formula; space group; case; functional; remark; result; experiment
wurtzite-stannite Cu2CdGeS4; Pmn21; -; r²SCANh; -; volume per atom 20 Å3/atom; volume 19.85 Å³/atom (diffraction)
cubic BN; -; -; MS2; -; TO(Γ) frequency 1085 cm^-1; zone-centre TO phonon 1056 cm⁻¹ (cubic, polycrystal, 300 K, Raman)
CaC2-type BaO2; -; -; r2SCAN; -; ε∞ 3.35; -
CdI2-type CoBr2; -; -; PBE+U; -; static εr 6; -
SrBi2O6; No. 162; -; HSE06; -; calculated Eg^dir 3.02 eV; -
monoclinic CrCl3; -; -; optB86b-vdW; -; volume per atom 22 Å3/atom; CrCl3 (P3212): volume 22.60 Å³/atom (diffraction)
WOCl4; I4; -; vdW-DF3-opt2; -; volume per atom 23 Å3/atom; volume 23.94 Å³/atom (diffraction)
cubic Y2O3; No. 206; -; PBE; -; calculated band gap 4.1 eV; band gap 5.5 eV (bixbyite)
delafossite PdCrO2; -; -; vdW-DF2; -; ΔHf -1.7 eV atom⁻¹; -
Bi2MnTe4; No. 166; -; r2SCAN; -; bulk modulus B0 23 GPa; -
MnPSe3; R-3; -; LDA; -; Mn spin moment 1.74 μ_B; ordered moment 4.74 μB (for Mn, 4.2 K, neutron powder diffraction)
monoclinic WO3; No. 14; using the r²SCAN-relaxed structure; G0W0@HSE06; -; calculated Eg^dir 3.42 eV; smallest direct gap 3.5 eV (direct optical gap, photoelectrochemical)
orthorhombic LaFeO3; -; -; r²SCANh; -; volume per atom 12 Å3/atom; volume 12.11 Å³/atom (diffraction)
WB4; P63/mmc; -; vdW-DF2; -; volume per atom 9 Å3/atom; -
K3CdB5O10; No. 14; -; PBE; it relaxed far from the starting structure; "a-axis length 7.788 Å; length of lattice vector b 19.622 Å; cell parameter along the c axis 8.561 Å; crystallographic angle β 119.48 degrees"; -
AuCu3-type YbIn3; -; -; revPBE+D3; -; "compressional wave velocity vp 3.33 km/s; transverse sound velocity 1.99 km/s; θ_Debye 228 K"; -
full-Heusler Ru2TiGe; -; -; r²SCAN+D3; -; ΔHf -0.8 eV atom⁻¹; -
NaCl-type NaH; -; -; PBE+D3; -; calculated band gap 3.9 eV; -
fayalite (Fe2SiO4); -; -; r²SCAN0; -; volume per atom 11 Å3/atom; volume 10.98 Å³/atom (diffraction)
SbSBr; Pnma; -; r2SCAN; -; length of lattice vector b 3.976 Å; a = 8.178, b = 3.934, c = 9.7 Å (diffraction, on the paper's own axes)
Cs2ZnGe3Se8; No. 19; -; LDA; -; "a-axis length 7.428 Å; length of lattice vector b 11.995 Å; cell parameter along the c axis 17.331 Å"; a = 7.576, b = 12.619, c = 17.654 Å (293 K, diffraction, on the paper's own axes)
wittichenite BiCu3S3; -; -; PBE+D3; it relaxed far from the starting structure; highest zone-center phonon frequency with LO-TO splitting 362 cm^-1; -
LiIO3; P63; -; B3LYP; of the electrons alone, at long wavelengths; "index of refraction 1.76; birefringence magnitude 0.132"; refractive index 1.883 (hexagonal, at 633 nm), size of the birefringence 0.1406 (α, single crystal, at 1060 nm)
Th3P4-type La3Se4; -; -; r2SCAN; -; net spin moment 0.0 Bohr magnetons per atom; -
(NH4)6Sb4(SO4)3F12; No. 143; -; HSE06, corrected for spin-orbit coupling; it relaxed far from the starting structure; ΔHf -1.3 eV atom⁻¹; -
alpha-Bi2Te3; -; -; revPBE; "it relaxed far from the starting structure; the highest polar mode's"; TO(Γ) frequency 134 cm^-1; -
beta-NaBH4; No. 137; -; r2SCAN; -; ΔHf -0.4 eV atom⁻¹; NaBH4 (Fm-3m): formation enthalpy -188.6 kJ/mol (298 K)
wurtzite-derived BeSiN2; -; using the r²SCAN-relaxed structure; RPA; -; bulk modulus B0 237 GPa; -
LuFeO3 orthoferrite; -; -; PBE0; -; calculated Eg^dir 4.46 eV; optical gap 2.06 eV (orthorhombic perovskite, powder, UV-visible absorbance)
Cu3SbSe4; I-42m; -; r²SCAN0; -; "effective isotropic shear modulus μ 28.1 GPa; aggregate Young's modulus 73.5 GPa; effective isotropic Poisson ratio 0.307; second-order elastic constant C11 85.1 GPa; second-order elastic constant C12 52.5 GPa; second-order elastic constant C13 52.3 GPa"; shear modulus 19 GPa (298 K), Young's modulus 53 GPa (298 K), Poisson's ratio 0.3 (polycrystal, 96.6% dense, 295 K, from measured sound velocities)
Ag; Fm-3m; -; r²SCAN0; -; a-axis length 4.117 Å; a = 4.087 Å (298 K)
La4InSbS9; No. 92; -; BLYP; -; ΔHf -1.7 eV atom⁻¹; -